1. rutile stannic oxide [P4₂/mnm, #136], +3% equibiaxial strain in (001), other strain components zero: HSE06@PBE computed E_g (direct) 2.414 eV [experiment: unstrained SnO2 (P42/mnm): band gap = 3.6 eV (300 K, optical)]
2. gamma-gallium(II) selenide, +1% (0001) biaxial strain: r2SCAN computed E_g (direct) 1.212 eV [experiment: unstrained GaSe (R3m): band gap = 2.0 eV]